{"compound": "Al₃As₂BSb₂", "space_group": "Pmm2", "method": "DFT (PBE)", "remark": "without LO-TO splitting", "ω_max(Γ) [cm-1]": 510}
{"compound": "B₃InP₄", "space_group": "R3m", "method": "PET-OMAD-S (machine-learned potential)", "remark": "without LO-TO splitting", "ω_max(Γ) [cm-1]": 775}
{"compound": "cadmium(II) oxide", "space_group": "P4₂/mnm", "method": "PBE+D3(BJ)", "remark": "without LO-TO splitting", "ω_max(Γ) [cm-1]": 478, "observed": "CdO (rocksalt, Fm-3m): highest zone-centre phonon 262 cm⁻¹ (infrared measurements)"}
{"compound": "ordered Hf₀.₅Ti₀.₅GeSi", "space_group": "F222", "method": "DFT (PBE)", "remark": "without LO-TO splitting", "ω_max(Γ) [cm-1]": 322}
{"compound": "indium(III) phosphide", "system": "-0.5% equibiaxial strain in (001)", "method": "PBEsol+D3(BJ)", "remark": "without LO-TO splitting", "ω_max(Γ) [cm-1]": 314, "observed": "unstrained InP (zinc blende, F-43m): highest zone-centre phonon 302 cm⁻¹ (confocal micro-Raman)"}
{"compound": "SnSSe", "space_group": "P63mc", "system": "+1.5% biaxial strain in the (0001) plane, other dimensions held", "method": "PBE+D3(BJ)", "remark": "without LO-TO splitting", "ω_max(Γ) [cm-1]": 308}
{"compound": "cubic niobium monocarbide", "method": "LAK", "remark": "without LO-TO splitting", "ω_max(Γ) [cm-1]": 495, "observed": "zone-centre TO phonon 17 THz, or 567 cm⁻¹ (zone-centre optical mode, TO and LO not distinguished)"}
{"compound": "TaNb2C3", "space_group": "Immm", "method": "PET-OMat-S (machine-learned potential)", "remark": "without LO-TO splitting", "ω_max(Γ) [cm-1]": 609}